Gd2Mo4O15 (P-1): theory against experiment

Volume. Calculations give 15.21 Å³/atom with r2SCAN meta-GGA and 15.22 Å³/atom with r2SCAN+U. In the lab it is 15.09 Å³/atom (296 K, diffraction).